Simulation summary

formula  symmetry  system  measured  functional  remark  result
LiScC  F-43m, #216  uniaxial [111] strain of -2%  -  DFT (r2SCAN)  -  unit-cell edge length a 5.306 Å; density 2.843 g cm⁻³; mean NN distance 2.254 Å; shortest Li–X distance (X in the first shell) 2.245 Å; distance from lithium to the furthest atom in its first coordination sphere 2.315 Å; average lateral strain 0.637 %
ordered In<sub>0.5</sub>Ga<sub>0.5</sub>Sb<sub>0.75</sub>As<sub>0.25</sub>  P3m1, #156  -  -  DFT (r2SCAN)  -  unit-cell edge length a 4.396 Å; unit-cell edge length c 14.57 Å; density 5.511 g cm⁻³; mean NN distance 2.667 Å; shortest Sb–X distance (X in the first shell) 2.654 Å; distance from antimony to the furthest atom in its first coordination sphere 2.833 Å
HgGaSeI  P3m1, #156  -  -  HSE06+D3  -  unit-cell edge length a 3.934 Å; unit-cell edge length c 8.998 Å; density 6.558 g cm⁻³; mean NN distance 2.617 Å; avg. distance from Se to its 3 NNs 2.512 Å
TaV<sub>2</sub>MoSe<sub>6</sub>  R3, #146  P = 5 GPa  -  DFT (r2SCAN)  doubtful  unit-cell edge length a 6.271 Å; unit-cell edge length c 17.40 Å; density 7.168 g cm⁻³; mean NN distance 2.524 Å; ⟨d⟩ from the Se site to its 4 NNs 2.550 Å
ordered Sn<sub>0.4</sub>Ge<sub>0.6</sub>S<sub>0.4</sub>Te<sub>0.6</sub>  Cm, #8  uniaxial [100] strain of +0.5%  -  hybrid DFT (HSE06)  -  unit-cell edge length a 7.745 Å; b lattice parameter 4.142 Å; unit-cell edge length c 16.91 Å; density 5.553 g cm⁻³; mean NN distance 2.672 Å; shortest Ge–X distance (X in the first shell) 2.444 Å
Al<sub>2</sub>Te<sub>3</sub>  Cc, #9  P = 2 GPa  Al2Te3 (hexagonal, P63mc) at ambient pressure: density = 4.5 g/cm³  DFT (r2SCAN)  -  unit-cell edge length a 7.183 Å; b lattice parameter 12.54 Å; unit-cell edge length c 7.165 Å; density 4.746 g cm⁻³; mean NN distance 2.579 Å; shortest Al–X distance (X in the first shell) 2.534 Å
In<sub>3</sub>P<sub>2</sub>As  Cm, #8  -  -  DFT (r2SCAN)  -  unit-cell edge length a 21.94 Å; b lattice parameter 4.225 Å; unit-cell edge length c 7.315 Å; density 5.000 g cm⁻³; mean NN distance 2.571 Å; β (conventional cell) 109.4 degrees
ordered Sn<sub>0.5</sub>Ge<sub>1.5</sub>C  P3m1, #156  P = 5 GPa  -  DFT (r2SCAN)  -  unit-cell edge length a 3.551 Å; unit-cell edge length c 8.924 Å; density 6.144 g cm⁻³; mean NN distance 2.025 Å; shortest Ge–X distance (X in the first shell) 1.952 Å; distance from germanium to the furthest atom in its first coordination sphere 2.133 Å
In2SnSe  I-42d  -  -  DFT (r2SCAN)  -  unit-cell edge length a 6.381 Å; unit-cell edge length c 13.03 Å; density 5.349 g cm⁻³; mean NN distance 2.779 Å
Sr<sub>2</sub>CrNbO<sub>6</sub>  C2/m, #12  -  -  hybrid DFT (HSE06)  not the ground state  unit-cell edge length a 9.628 Å; b lattice parameter 5.558 Å; unit-cell edge length c 5.574 Å; density 5.681 g cm⁻³; mean NN distance 2.095 Å; β (conventional cell) 125.4 degrees
Pb<sub>3</sub>ZnSTe<sub>3</sub>  Amm2, #38  -  -  DFT (r2SCAN)  -  unit-cell edge length a 4.433 Å; b lattice parameter 11.87 Å; unit-cell edge length c 9.891 Å; density 7.032 g cm⁻³; mean NN distance 2.750 Å
ZrTi<sub>2</sub>SnS<sub>8</sub>  P2/m, #10  +1.5% isotropic strain within the (001) plane  -  r2SCAN+D3(BJ)  -  unit-cell edge length a 6.238 Å; b lattice parameter 3.599 Å; unit-cell edge length c 11.53 Å; density 3.607 g cm⁻³; mean NN distance 2.502 Å; shortest Zr–X distance (X in the first shell) 2.545 Å
Na3As-type Li<sub>3</sub>P  -  P = 3 GPa  Li3P (hP8, P63/mmc) at ambient pressure: a = 4.27 Å  DFT (r2SCAN)  doubtful  unit-cell edge length a 4.129 Å
ZrGeO<sub>4</sub>  I4<sub>1</sub>/a, #88  -  a = 4.871, c = 10.57 Å (scheelite)  DFT (PBEsol)  -  unit-cell edge length a 4.869 Å; unit-cell edge length c 10.54 Å; density 6.061 g cm⁻³; mean NN distance 1.840 Å; avg. distance from Zr to its 8 NNs 2.198 Å
In4Ga2P3As3  P3m1  -  -  DFT (r2SCAN)  -  unit-cell edge length a 4.142 Å; unit-cell edge length c 20.35 Å; density 5.032 g cm⁻³; mean NN distance 2.488 Å
ordered Ca<sub>2</sub>NCl<sub>0.5</sub>I<sub>0.5</sub>  R-3m, #166  -  -  DFT (r2SCAN)  -  unit-cell edge length a 3.731 Å; unit-cell edge length c 41.48 Å; density 3.494 g cm⁻³; mean NN distance 2.631 Å
CdInPS  R3m, #160  uniaxial [0001] strain of +2.4%  -  DFT (r2SCAN)  -  unit-cell edge length a 4.139 Å; unit-cell edge length c 20.96 Å; density 4.650 g cm⁻³; mean NN distance 2.549 Å; shortest P–X distance (X in the first shell) 2.535 Å; distance from phosphorus to the furthest atom in its first coordination sphere 2.566 Å
EuGe2-type BaSi<sub>2</sub>  -  -  a = 4.047, c = 5.33 Å (experimental value quoted from Evers), density = 4.26 g/cm³ (high-pressure form, EuGe2 type)  DFT (r2SCAN)  -  unit-cell edge length a 4.054 Å; unit-cell edge length c 5.378 Å; density 4.198 g cm⁻³; mean NN distance 2.731 Å; shortest Ba–X distance (X in the first shell) 3.312 Å; distance from barium to the furthest atom in its first coordination sphere 3.312 Å
Cd<sub>3</sub>Hg<sub>2</sub>Zn<sub>2</sub>Te<sub>7</sub>  R3m, #160  -  -  DFT (r2SCAN)  -  unit-cell edge length a 4.548 Å; unit-cell edge length c 78.28 Å; density 6.262 g cm⁻³; mean NN distance 2.763 Å
Cu3Au2Sn  C2/m  -3% biaxial strain in the (010) plane  -  DFT (r2SCAN)  -  unit-cell edge length a 8.636 Å; b lattice parameter 3.669 Å; unit-cell edge length c 6.236 Å; density 12.55 g cm⁻³; mean NN distance 2.632 Å; shortest Au–X distance (X in the first shell) 2.627 Å
3R-NbS<sub>2</sub>  -  +0.5% isotropic strain within the (0001) plane  unstrained NbS2 (R3m): density = 4.54 g/cm³; unstrained NbS2 (rhombohedral, R3m): a = 3.33, c = 17.891 Å  r2SCAN+D3(BJ)  -  unit-cell edge length a 3.349 Å; unit-cell edge length c 18.16 Å; density 4.436 g cm⁻³; mean NN distance 2.476 Å; shortest Nb–X distance (X in the first shell) 2.475 Å; distance from niobium to the furthest atom in its first coordination sphere 2.479 Å
KNbO3  P4mm  -2% uniaxial strain along [001]  unstrained KNbO3 (orthorhombic, Amm2): density = 4.617 g/cm³; unstrained KNbO3 (tetragonal, P4mm): a = 3.997, c = 4.064 Å (phase above 224 C)  DFT (r2SCAN)  -  unit-cell edge length a 3.989 Å; unit-cell edge length c 4.025 Å; density 4.667 g cm⁻³; mean NN distance 2.102 Å; shortest Nb–X distance (X in the first shell) 1.866 Å; distance from niobium to the furthest atom in its first coordination sphere 2.159 Å
Rb2CaCl2I2  I4/mmm  +1% biaxial strain in the (001) plane  -  DFT (r2SCAN)  -  unit-cell edge length a 5.432 Å; unit-cell edge length c 18.51 Å; density 3.257 g cm⁻³; mean NN distance 3.096 Å; shortest Ca–X distance (X in the first shell) 2.716 Å; distance from calcium to the furthest atom in its first coordination sphere 2.716 Å
IrTeS2  C2/m  -  -  DFT (PBEsol)  -  unit-cell edge length a 6.189 Å; b lattice parameter 3.572 Å; unit-cell edge length c 7.883 Å; density 7.577 g cm⁻³; mean NN distance 2.434 Å; avg. distance from Ir to its 6 NNs 2.356 Å